First-principles data

RbInO₂ (R3̄m); PBEsol on HSE06 bands+SOC; electron mobility at 300 K (mean over directions) 149.7 cm²/(V s); electron mobility at 300 K (in the basal plane) 166.2 cm²/(V s); electron mobility at 300 K (along c) 116.8 cm²/(V s); electron mobility at 300 K (along the stress) 116.8 cm²/(V s); electron mobility at 300 K (across the stress, on average) 166.2 cm²/(V s)
LiZrNO (P6̄m2); rMS-RPBEl; electron effective mass 0.52 m_e
InGa₅Bi₆ (P3m1), under biaxial strain of -1% in the (0001) plane; r²SCAN; volume 32.7 Å³/atom
Mo5IrAl2 (P-4m2); SevenNet-0 (machine-learned potential); lowest optical phonon at the zone centre (negative if imaginary) 84.05 cm⁻¹
beryllium oxide (P6₃/m), under 4.5 GPa pressure; r²SCAN; volume 7.9 Å³/atom [experiment: BeO (P63mc) at ambient pressure: volume 6.90 Å³/atom (diffraction)]
alpha-ZnP2 (P43212), +1.5% shear strain between [001] and [100]; r²SCAN; energy relative to the unstrained cell 0.679 meV/atom; shear stress 0.737 GPa
ReMo₂Mn (F4̄3m); r²SCAN (remark: not the ground state; doubtful); density of states within about 0.2 eV of the Fermi level 0.522 states/eV per atom; mean Fermi velocity 2.858 10⁵ m/s; spin polarisation near the Fermi level 35.47 %; largest spin moment on one atom 3.224 μB
Ca₂LaTaO₆ (R3̄), under biaxial strain of -1.6% in the (0001) plane; PBEsol; static dielectric constant 28.4 [experiment: unstrained Ca(La0.5Ta0.5)O3 (alloy, perovskite, P21/c): static permittivity 23 (ceramic, microwave frequency)]
In₅Ga₂P₇ (R3m); PBEsol; elastic constant C13 39.43 GPa; elastic constant C33 138.7 GPa; elastic constant C44 31.34 GPa; Poisson's ratio (Hill average) 0.282; Vickers hardness (empirical estimate) 5.398 GPa; longitudinal speed of sound in a polycrystal 5.050 km/s
BaGe₃Si (I4mm); PBEsol (remark: without LO-TO splitting); highest zone-center phonon 250 cm-1
SrCa2Te3 (P-3m1); r²SCAN; calculated band gap 2.00 eV
MgHg₂WN₄ (I4̄2m); GW (G₀W₀@r2SCAN); calculated band gap 0.87 eV
rock-salt barium telluride; SCAN+rVV10; calculated band gap 1.92 eV
rhombohedral potassium niobate (R3m), uniaxial strain ε = +1% along [11̄00]; HSE06 (remark: doubtful: the cells may differ in a second way, such as a distortion that only some of them made, so their differences needn't come from the stated change); calculated smallest direct gap 4.512 eV
Hg₂Zn₄S₃Te₃ (P3m1); LAK (remark: doubtful: it includes the strain energy of another functional's geometry); formation energy -0.48 eV/atom
SrInGeH (P3m1); r²SCAN (remark: doubtful: two programs disagree under PBEsol); hole mass (harmonic mean over directions) 0.185 m_e